[PBE] gamma′-Fe4C (Pm-3m), spins ferromagnetic: mean atomic volume = 10.7 Å3/atom
[PW91] Zr2SiC3 (Cm) (remark: doubtful: it includes the strain energy of another functional's geometry): ΔHf = 0.25 eV atom⁻¹
[PBE] titanium niobium oxide TiNbO4 (P-42_1m): max. atomic spin moment ms = 0.216 μB
[PBEsol] Sn2SSe (R-3m): mean atomic volume = 25.0 Å3/atom
[PET-OMat-S (machine-learned potential)] C15 GdMg2: mean atomic volume = 26.7 Å3/atom; vs expt.: volume = 26.27 Å³/atom (diffraction)
[PBEsol] CdPSe3, two-dimensional (2D) nanosheet, +4% biaxial strain in its plane (remark: without LO-TO splitting): highest phonon wavenumber at q = 0 (without LO–TO splitting) = 466 1/cm
[LDA] SnGeSe2, two-dimensional (2D) nanosheet, +2.4% biaxial strain in its plane: me* = 0.15 m_e
[PBEsol] Co-Pt-Cu compound Co3Pt2Cu3 (P4mm), +3.6% shear strain between [001] and [110]: ⟨dNN⟩ = 2.495 Å, minimum distance from Co to its nearest neighbors = 2.421 Å, maximum first-shell bond length around cobalt = 2.719 Å
[mBJ] bixbyite Al2O3: me* = 0.42 m_e
[PET-OMat-S (machine-learned potential)] Co-Ni-Al compound CoNiAl4 (R-3m): bulk modulus K = 111 GPa
[PBE] In2PSb (R3m), +2% biaxial strain in the (0001) plane: mean atomic volume = 32.2 Å3/atom
[PBE] Cu-Ru compound CuRu (Pm-3m), on the lattice of TiRu: electronic density of states near the Fermi level (within about 0.2 eV) = 1.597 states/eV per atom, mean Fermi velocity ⟨vF⟩ = 3.136 10⁵ m/s, max. atomic spin moment ms = 0.000 μB
[RPBE] GeSi5C6 (P3m1), on the lattice of PbSi5C6: computed electronic band gap = 1.82 eV
[RPBE] Nb-W compound NbW (Cmmm) (remark: doubtful: it includes the strain energy of another functional's geometry): relative energy vs. the P21/m polymorph = 0.97 meV atom⁻¹
[PBEsol] LiBiO3 (R-3c): G_Hill = 64.24 GPa, VRH Young's modulus = 162.7 GPa, elastic stiffness constant C11 = 206.4 GPa, elastic stiffness constant C12 = 76.18 GPa, elastic stiffness constant C13 = 79.13 GPa
[PBE+SOC] hafnium selenide HfSe2, two-dimensional (2D) nanosheet, +1.6% biaxial strain in its plane: computed electronic band gap = 0.50 eV